Relaxed structures from a DFT study of InAs (F-43m) with Sb on 1.56% of the As sites (2.8×10²⁰ cm⁻³); periodic array of neutral dopants, at the undoped r2SCAN+rVV10 lattice

They can include metastable forms, forms that only their symmetry keeps from distorting, and reference structures, such as a clean host or a free molecule. Many lattices were held, and may come from another functional.

A doped cell (63 As, 64 In and 1 Sb atoms), relaxed in r2SCAN on the undoped crystal's lattice:
128
Lattice="0 12.1647 12.1647 12.1647 0 12.1647 12.1647 12.1647 0" pbc="T T T"
In 0.002 0.002 0.003
In 3.04 3.04 0.003
In 6.082 6.082 0
In 9.124 9.124 0
As 1.521 1.521 1.522
As 4.562 4.562 1.521
As 7.603 7.603 1.521
As 10.644 10.644 1.521
In 6.081 3.042 3.043
In 3.042 6.081 3.043
In 9.124 6.082 3.041
In 6.082 9.124 3.041
In 12.163 9.125 3.043
In 9.125 12.163 3.043
As 4.561 1.52 4.562
As 1.52 4.561 4.562
As 7.602 4.562 4.562
As 4.562 7.602 4.562
As 10.644 7.604 4.562
As 7.604 10.644 4.562
As 13.686 10.645 4.562
As 10.645 13.686 4.562
In 3.041 3.041 6.083
In 9.121 3.04 6.084
In 6.081 6.081 6.081
In 12.166 6.085 6.084
In 3.04 9.121 6.084
In 9.125 9.125 6.081
In 6.085 12.166 6.084
In 12.165 12.165 6.083
As 7.602 1.521 7.603
As 4.561 4.561 7.604
As 10.619 4.587 7.6
As 1.521 7.602 7.603
As 7.603 7.603 7.597
As 13.685 7.604 7.603
As 4.587 10.619 7.6
As 10.645 10.645 7.604
As 16.726 10.645 7.602
As 7.604 13.685 7.603
As 13.685 13.685 7.603
As 10.645 16.726 7.602
In 9.121 0.002 9.122
In 6.083 3.043 9.125
In 3.043 6.083 9.125
In 9.11 6.096 9.125
In 15.204 6.085 9.122
In 0.002 9.121 9.122
In 6.096 9.11 9.125
In 12.163 9.123 9.125
In 18.245 9.125 9.125
In 9.123 12.163 9.125
In 15.206 12.165 9.123
In 6.085 15.204 9.122
In 12.165 15.206 9.123
In 9.125 18.245 9.125
In 12.088 3.118 9.2
In 3.118 12.088 9.2
As 7.603 4.563 10.645
As 4.563 7.603 10.645
As 10.643 7.603 10.645
As 16.727 7.604 10.644
As 7.603 10.643 10.645
As 13.684 10.645 10.643
As 19.767 10.644 10.644
As 10.645 13.684 10.643
As 16.726 13.686 10.643
As 7.604 16.727 10.644
As 13.686 16.726 10.643
As 10.644 19.767 10.644
As 10.619 1.518 10.669
As 13.688 4.587 10.669
As 1.518 10.619 10.669
As 4.587 13.688 10.669
In 6.082 6.082 12.164
In 12.163 6.096 12.178
In 9.124 9.124 12.164
In 15.207 9.125 12.163
In 6.096 12.163 12.178
In 12.163 12.163 12.165
In 18.245 12.163 12.163
In 9.125 15.207 12.163
In 15.207 15.207 12.165
In 21.275 15.208 12.178
In 12.163 18.245 12.163
In 15.208 21.275 12.178
As 10.643 4.563 13.685
As 7.603 7.603 13.685
As 13.691 7.603 13.685
As 4.563 10.643 13.685
As 10.643 10.643 13.685
As 16.727 10.644 13.685
As 7.603 13.691 13.685
As 13.685 13.685 13.684
As 19.768 13.679 13.685
As 10.644 16.727 13.685
As 16.727 16.727 13.685
As 13.679 19.768 13.685
In 12.163 3.043 15.206
In 9.124 6.082 15.206
In 6.082 9.124 15.206
In 12.163 9.11 15.192
In 3.043 12.163 15.206
In 9.11 12.163 15.192
In 15.204 12.166 15.203
In 12.166 15.204 15.203
In 18.26 15.208 15.192
In 15.208 18.26 15.192
As 10.643 7.603 16.725
As 7.603 10.643 16.725
As 13.688 10.619 16.701
As 10.619 13.688 16.701
As 16.752 13.683 16.701
As 19.768 16.727 16.725
As 13.683 16.752 16.701
As 16.727 19.768 16.725
In 12.163 6.083 18.246
In 12.088 12.088 18.17
In 6.083 12.163 18.246
In 21.288 15.207 18.246
In 15.283 15.283 18.17
In 18.26 18.26 18.245
In 15.207 21.288 18.246
In 21.275 21.275 18.245
As 10.619 10.619 19.77
Sb 13.685 13.685 19.768
As 16.752 16.752 19.77
As 19.768 19.768 19.773
